Calculated properties

Crystal; Symmetry; Case; Theory; Volume [Å³/atom]; measured
zirconium trisulfide (ZrS3); P21/m, no. 11; -1% (001) biaxial strain; rVV10; 21.1; -
BaAl2TiO6; P4/mmm, no. 123; 1.5 GPa; DFT (PBEsol); 10.1; -
WS2; P63/mmc; -; r2SCAN+D3(BJ); 18.0; volume 17.68 Å³/atom (diffraction)
α-titanium nitride bromide; -; +1.5% (001) biaxial strain; PET-OMAD-S+D3(BJ) (machine-learned potential); 17.3; unstrained TiNBr (Pmmn): volume 18.26 Å³/atom (diffraction)
Ga2AlSb3; P3m1, no. 156; -; DFT (PBEsol); 28.8; -
CdHg4Te5; I-4m2; -; Stillinger-Weber (force field); 33.8; -
spinel ZnIn2O4; Fd-3m; -; MACE-MPA-0 (machine-learned potential); 13.2; -
niobium(V) oxide (Nb2O5); Pmmn, no. 59; -3% (010) biaxial strain; PET-OMat-S (machine-learned potential); 14.2; unstrained Nb2O5 (C2/c): volume 11.91 Å³/atom (diffraction)
TaNiSi; F-43m, no. 216; -; PET-OMat-S (machine-learned potential); 15.1; -
KCo2In9; P6/mmm, no. 191; +3% (10-10) biaxial strain; MACE-MPA-0 (machine-learned potential); 25.4; unstrained KCo2In9 (P6/mmm): volume 23.63 Å³/atom (293 K, diffraction)
Ta5VN6; P-6; -0.5% uniaxial strain along [1-100]; PET-MAD-S 1.6 (machine-learned potential); 11.1; -
HfW3Mo2N6; C2/m, no. 12; -1.2% (001) biaxial strain; SevenNet-0 (machine-learned potential); 10.2; -